When Mg3Lu4Al (P4/mmm, no. 123) is calculated with r²SCAN+D3(BJ)+SOC, the volume is 24 Å³/atom.
When Cd3STe2 (P1) is calculated with WC (remark: doubtful: the gap is so narrow that the bands may be crossed or inverted), the theoretical electronic band gap is 0.1 eV.
We ran SCAN+rVV10 on Mg2HgZnS4 (I-42m, no. 121) and found that its harmonic mean of the directional hole effective masses is 0.485 m₀.
We ran HSE06 on Eu4MgIn3 (R-3m, no. 166) and found that its theoretical electronic band gap is 0.0 eV.
When triple perovskite barium nickel niobate (-2.25% uniaxial strain along [11-20], other dimensions held) is calculated with HSE06, the maximum site-projected spin moment is 1.737 μB. Experiment gives unstrained Ba3NiNb2O9 (P-3m1) an ordered moment of 1.81 μB (for Ni, 2 K, neutron powder diffraction).
When Ca2Al3GaTe8 (C2, no. 5) is calculated with PET-OMAD-S (machine-learned potential) (remark: doubtful: it relaxed to a cell whose proportions differ from the given one's by over 8%), the volume is 32 Å³/atom.
We ran PBEsol on Na2AuCoO4 (Pm, no. 6) (-1% biaxial strain in the (100) plane) and found that its volume is 14 Å³/atom.
We ran OFR2 on Zr2TiC2 (P4/mbm, no. 127) and found that its volume is 13 Å³/atom.
We ran r2SCAN on CrFe3S4 (P-43m, no. 215) (remark: doubtful: the cells may be in different spin or electronic states, so their differences needn't come from the stated change) and found that its DOS near EF (about ±0.2 eV) is 0.838 states/eV per atom, its spin polarization near the Fermi level is -100 % and its maximum site-projected spin moment is 3.285 μB.
We ran PBEsol on LiMnAs (P4/nmm, no. 129) (+1% biaxial strain in the (100) plane) and found that its volume is 17 Å³/atom. As measured, unstrained LiMnAs (P4/nmm) has a volume of 18.72 Å³/atom (diffraction).
We ran DD-RSH-CAM on Gd2S3-type Sc2O3 (Pnma) and found that its theoretical electronic band gap is 5.0 eV. Experiment gives Sc2O3 (Ia-3) an optical gap of 5.65 eV (polycrystal, Tauc analysis of the UV absorption edge).
When CsCl-type RhIn (Pm-3m, no. 221) (+0.5% uniaxial strain along [111]) is calculated with r2SCAN, the DOS near EF (about ±0.2 eV) is 0.585 states/eV per atom, the mean Fermi velocity ⟨vF⟩ is 3.914 10⁵ m/s, the elastic strain energy is 0.237 meV/atom and the uniaxial normal stress (compression negative) is 1.036 GPa.
When LuFeNO (P4/mmm, no. 123) (spins parallel) is calculated with PBEsol, the volume is 11 Å³/atom.
When NbAuMg (P63/mmc, no. 194) is calculated with r2SCAN, the bulk elastic modulus is 128 GPa.
We ran optB88-vdW on NiPtO4 (P-3m1, no. 164) (remark: doubtful: the gap is so narrow that the bands may be inverted) and found that its harmonic mean of the directional hole effective masses is 2.721 m₀.
When La4SnPbGe4 (P4/m, no. 83) is calculated with r2SCAN, the DOS near EF (about ±0.2 eV) is 0.435 states/eV per atom.
When dizirconium silicide (Zr2Si) (I4/mcm, no. 140) (+0.75% uniaxial strain along [001]) is calculated with PBEsol, the theoretical electronic band gap is 0.0 eV. In experiments on unstrained Zr2Si (tetragonal, I4/mcm), the band gap is 0 eV (metallic, no gap).
When AgSc3As2Te2 (P-4m2) is calculated with r2SCAN, the harmonic mean of the directional hole effective masses is 1.358 m₀.
We ran PET-MAD-S 1.6 (machine-learned potential) on dihafnium nitride (Hf2N) (P42/mnm, no. 136) and found that its volume is 15 Å³/atom.
When InHgGaF6 (P312, no. 149) is calculated with HSE06, the theoretical electronic band gap is 2.0 eV.
We ran DD-r²SCANH on C3FN (P21/m, no. 11) (at 3 GPa) and found that its theoretical electronic band gap is 7.1 eV.
We ran r²SCAN+rVV10 on C8H12Cl4N4O2V2 (P-1, no. 2) and found that its volume is 13 Å³/atom. Measurements on C8H12Cl4N4O2V2 (P-1) find a volume of 13.76 Å³/atom (120 K, diffraction).
We ran r2SCAN on MgSn2Sb2 (R-3m, no. 166) and found that its crystallographic density Dx is 5.897 g cm⁻³, its average nearest-neighbor distance is 2.973 Å, its a-axis length is 4.312 Å, its cell length c is 26.50 Å and its ⟨d⟩ from the Sb site to its 6 NNs is 3.001 Å.
When dicobalt nitride (Co2N) (Pnnm, no. 58) is calculated with HSE06, the DOS near EF (about ±0.4 eV) is 0.414 states/eV per atom.
When coesite (silica) (-2% biaxial strain in the (100) plane) is calculated with Vashishta (force field), the elastic strain energy is 2.812 meV/atom and the average of the two in-plane principal stresses (tension taken as positive) is -1.950 GPa.
We ran rev-vdW-DF2 on LaH2Br (R-3m, no. 166) (on the lattice of LaH2I) and found that its single-crystal elastic constant C44 is 2.20 GPa.
When UAs (P63/mmc) (started as wurtzite) is calculated with r²SCAN+SOC, the DOS near EF (about ±0.2 eV) is 0.504 states/eV per atom, the maximum site-projected spin moment is 2.547 μB and the maximum on-site orbital magnetic moment (absolute value) is 1.116 μB. Measurements on UAs (Fm-3m) find an ordered moment of 1.89 μB (for U).
We ran TM on ZrAuAg (I4mm, no. 107) and found that its formation energy from the elements is -0.3 eV/atom.
When willemite-II Si3N4 (I-43d) is calculated with PBEsol, the volume is 10 Å³/atom. Experiment gives Si3N4 (P63/m) a volume of 10.39 Å³/atom (200 K, diffraction).
We ran PET-OMat-S (machine-learned potential) on Ti3MoAl2 (P4/mmm, no. 123) and found that its formation energy from the elements is -0.3 eV/atom.
We ran HSE06 on Ag2Cu2CrTe4 (C2/m, no. 12) and found that its theoretical electronic band gap is 0.0 eV.
We ran WC on VAl2 (I4/mmm) (remark: not the ground state) and found that its net magnetic moment μ is 0.2 Bohr magnetons per atom.